First-principles data

Pb16Zn4Ti3GeNb8O48 in Cm, (001) surface / r²SCAN / E_surf: 0.77 J m⁻²
Pb16CuZr12Ti3O48 in P1 / r²SCAN / shear modulus: 49 GPa / tensile modulus: 126 GPa
Rb4SrI6 in R-3c / HSE06 / theoretical Eg^dir: 4.74 eV
Mg2(BO3)F in Pnma / HSE06 / theoretical energy gap: 6.59 eV
Hf36AgGe12N12 in Pm, nonmagnetic calculation / r²SCAN / ρ_calc: 12.58 g/cc / cohesive energy (E_coh): 6.59 eV per atom / N(EF): 0.429 per eV per atom
Nd2NiMnO6 double perovskite / r2SCAN+U / B0: 176 GPa
Zr4CuGe(1 1 1) slab in P4/mcc / r²SCAN / E_vac − EF: 3.74 eV
CsCu4Se3(1 0 2) slab in P4/mmm / r²SCAN / E_surf: 0.21 J m⁻²
ScAl7N8 in Cm, (001) surface / HSE06, as a correction to r2SCAN (remark: from the mean of two faces 1.8 eV apart; about 0.4 eV more on a face of like energy) / EA (HSE06): 0.65 eV / HSE06 E_vac − E_VBM at the most stable surface: 6.01 eV
Nb2C (niobium subcarbide) in P-3m1, boron dissolved at low concentration / r²SCAN / C-site substitutional solution enthalpy of B: -1.12 eV / E_sol(B_C) at the solubility limit: 0.66 eV / misfit volume of substitutional boron on the carbon sublattice: 2.0 Å³
Ce2Co12Si7 in P-6 / r²SCAN / B0: 180 GPa
NaAgCl4 in P21/c / r²SCAN / high-frequency dielectric constant ε∞ (r2SCAN): 4.82
CoAsS (cobalt arsenic sulfide) in Pmn2_1 / r²SCAN / cell volume per atom: 14.7 Å3/atom [experimental value: CoAsS (Pca21): volume 14.49 Å³/atom (diffraction)]
27R-carborundum in R3m / r²SCAN / shear modulus: 202 GPa / tensile modulus: 468 GPa [experimental value: SiC (phase not stated): Young's modulus 440 GPa (298 K); SiC (α, P63mc): shear modulus 165 GPa]
Hf20Ag3Sn12Ge in P-31m / r²SCAN / theoretical energy gap: 0.00 eV
CrIr5 in Cmmm / r²SCAN / cell volume per atom: 13.9 Å3/atom